* hafnium silicide Hf5Si3 (space group P6_3/mcm): DFT-r2SCAN elastic shear modulus 96 GPa, modulus of elasticity in tension 236 GPa
* marcasite-type ruthenium ditelluride: r2SCAN+rVV10 elastic shear modulus 77 GPa, modulus of elasticity in tension 191 GPa
* hafnium titanium oxide HfTi2O6 (space group C2/m): r2SCAN+rVV10 elastic shear modulus 58 GPa, modulus of elasticity in tension 157 GPa
* scandium titanium carbide Sc6Ti3C7 (space group P-31m): DFT-r2SCAN elastic shear modulus 97 GPa, modulus of elasticity in tension 237 GPa
* TaPd9In2 intermetallic (space group P4/mmm): DFT-r2SCAN elastic shear modulus 71 GPa, modulus of elasticity in tension 188 GPa
* indium gallium telluride InGaTe2 (space group Pbca): DFT-r2SCAN elastic shear modulus 11 GPa, modulus of elasticity in tension 27 GPa
* CaYScTiO6 (space group Pc): DFT-r2SCAN elastic shear modulus 98 GPa, modulus of elasticity in tension 250 GPa
* NiAl7 (space group Fm-3m): DFT-r2SCAN elastic shear modulus 51 GPa, modulus of elasticity in tension 131 GPa
* NH4Mo5S10·2NH3 (space group Pm): r2SCAN+rVV10 elastic shear modulus 16 GPa, modulus of elasticity in tension 41 GPa
* KPtBi intermetallic (space group I4/mmm): r2SCAN+rVV10 elastic shear modulus 7 GPa, modulus of elasticity in tension 18 GPa
* Ba3H5I (space group Cmcm): DFT-r2SCAN elastic shear modulus 18 GPa, modulus of elasticity in tension 46 GPa
* La8Pb5Sb (space group I-4): r2SCAN+rVV10 elastic shear modulus 27 GPa, modulus of elasticity in tension 69 GPa
* potassium bismuth oxide K3BiO (space group Cm): r2SCAN+rVV10 elastic shear modulus 9 GPa, modulus of elasticity in tension 22 GPa
* Hf6ReZn5 intermetallic (space group Cmmm): DFT-PBEsol elastic shear modulus 62 GPa, modulus of elasticity in tension 161 GPa
* cubic La2O3 (space group Ia-3): DFT-r2SCAN elastic shear modulus 43 GPa, modulus of elasticity in tension 114 GPa
* LiNi6I12Br (space group R-3): r2SCAN+rVV10 elastic shear modulus 18 GPa, modulus of elasticity in tension 43 GPa
* 6H-boron nitride: r2SCAN+rVV10 elastic shear modulus 405 GPa, modulus of elasticity in tension 906 GPa; vs experimental value: BN (hexagonal, P63/mmc): Young's modulus 33.9 GPa (ceramic, 297 K, hot-pressed, 97% BN, perpendicular to molding pressure); BN (zincblende, F-43m): shear modulus 399 GPa (single crystal, Brillouin scattering)
* LaHfSb (space group I4/mmm): DFT-r2SCAN elastic shear modulus 40 GPa, modulus of elasticity in tension 101 GPa
* dialuminum monoxide (space group P-3m1): r2SCAN+rVV10 elastic shear modulus 69 GPa, modulus of elasticity in tension 176 GPa
* iridium telluride Ir2Te3 (space group R-3c): DFT-r2SCAN elastic shear modulus 64 GPa, modulus of elasticity in tension 165 GPa
* yttrium bismuth oxide Y2BiO2 (space group P-3m1): DFT-r2SCAN elastic shear modulus 27 GPa, modulus of elasticity in tension 73 GPa
* lutetium cadmium selenide Lu2CdSe4 (space group Pnma): r2SCAN+rVV10 elastic shear modulus 27 GPa, modulus of elasticity in tension 70 GPa
* LaSbSe4 (space group P2_1/m): r2SCAN+D4 elastic shear modulus 30 GPa, modulus of elasticity in tension 77 GPa
* Li2IrO3 (space group C2/m): DFT-r2SCAN elastic shear modulus 64 GPa, modulus of elasticity in tension 165 GPa
* Ba3Si2O7 (space group C2/c): DFT-r2SCAN elastic shear modulus 29 GPa, modulus of elasticity in tension 76 GPa
* Ge2TeSe (space group R3m): r2SCAN+rVV10 elastic shear modulus 21 GPa, modulus of elasticity in tension 52 GPa
* PtGe2O6 (space group P21/c): DFT-r2SCAN elastic shear modulus 128 GPa, modulus of elasticity in tension 326 GPa
* Y4RhSn4 intermetallic (space group C2/m): DFT-r2SCAN elastic shear modulus 40 GPa, modulus of elasticity in tension 102 GPa
* CsTi2W7Si18N36 (space group P-6m2): DFT-r2SCAN elastic shear modulus 44 GPa, modulus of elasticity in tension 109 GPa
* WSi2N4 (space group P63/mmc): DFT-r2SCAN elastic shear modulus 83 GPa, modulus of elasticity in tension 199 GPa
* lanthanum yttrium oxide LaYO2 (space group P4mm): DFT-r2SCAN elastic shear modulus 26 GPa, modulus of elasticity in tension 67 GPa
* pyrochlore Sn2Ta2O7: r2SCAN+rVV10 elastic shear modulus 93 GPa, modulus of elasticity in tension 236 GPa